DFT results

When BaMgS2O8 [R-3] is calculated with r²SCAN+D4, the volume is 12.5 Å³/atom. When MgCo2P2 [I4/mmm] is calculated with SevenNet-l3i5 (machine-learned potential) (remark: without LO-TO splitting), the highest zone-center phonon is 438 cm-1. We ran r²SCAN on MgZn3S4 [C2/m] (remark: without LO-TO splitting) and found that its highest zone-center phonon is 312 cm-1. We ran MS2 on MgZrIrIn [F-43m] and found that its electron effective mass is 1.06 m_e. We ran TASK on zinc-blende ZnSe [F-43m] (+4.5% uniaxial strain along [110], other dimensions held) and found that its calculated band gap is 2.55 eV. Measurements on unstrained ZnSe (F-43m) find a band gap of 2.69 eV (free-exciton photoluminescence at room temperature). We ran AM05 on Zr2AuAg [P4mm] and found that its volume is 19.3 Å³/atom. We ran r²SCAN on BaNbSbO6 [Cm] and found that its formation energy is -2.48 eV/atom. We ran v2-sregTM on SrMgZnGa2 [I-4m2] and found that its density of states within about 0.2 eV of the Fermi level is 0.397 states/eV per atom. We ran r²SCAN on HgGa2Se2 [R-3m] and found that its calculated band gap is 1.60 eV. When famatinite Cu3SbS4 (+2% axial strain along [100] at fixed cross-section) is calculated with r²SCAN (remark: without LO-TO splitting), the highest zone-center phonon is 306 cm-1. In the lab, Cu3SbS4 (I-42m) shows a highest zone-centre phonon of 344 cm⁻¹ (film, Raman). When YZrSnC [P-3m1] is calculated with LDA, the volume is 19.1 Å³/atom. When WCuSe2 [P63mc] is calculated with v2-sregTM, the density of states within about 0.2 eV of the Fermi level is 0.417 states/eV per atom.